Computed values

We ran MACE-MPA-0 (machine-learned potential) on the sodium lithium tin chloride NaLiSn2Cl6 [R3] and found that its volume is 28.8 Å³/atom.
When the Ti-Ni-Li compound Ti2NiLi5 [I4/mmm] is calculated with r2SCAN meta-GGA, the volume is 15.2 Å³/atom.
When In7PAs4Sb2 [R3m] is calculated with GFN1-xTB (tight binding), the volume is 29.6 Å³/atom.
We ran GGA-PBEsol on Lu5Se4P [I4/mmm] and found that its volume is 21.2 Å³/atom.
When Cu2HgSiSeS2Te [Cm] is calculated with SevenNet-l3i5 (machine-learned potential), the volume is 22.8 Å³/atom.
When Sn9Ge3Si8 [C2] (-1% uniaxial strain along [001]) is calculated with PET-MAD-S 1.6+D3(BJ) (machine-learned potential), the volume is 26.5 Å³/atom.
When SnGe3Pb6 [I-4m2] (+1.5% biaxial strain in the (001) plane) is calculated with r2SCAN meta-GGA, the volume is 35.7 Å³/atom.
We ran GGA-PBEsol on the calcium magnesium boride Ca3MgB16 [Pm] and found that its volume is 9.5 Å³/atom.
When Ta6V2Au [Immm] is calculated with r2SCAN meta-GGA, the volume is 16.9 Å³/atom.
When Ca2NiAu3Ga4 [P-4m2] is calculated with r²SCAN+rVV10, the volume is 19.0 Å³/atom.
We ran SevenNet-l3i5 (machine-learned potential) on Ge5SSe3Te [R3m] (at 4 GPa) and found that its volume is 21.9 Å³/atom.
We ran r2SCAN meta-GGA on FeAsO4 [I4_1/a] (at 6 GPa) and found that its volume is 9.5 Å³/atom. Experiment gives FeAsO4 (P21/c) at ambient pressure a volume of 12.36 Å³/atom (diffraction).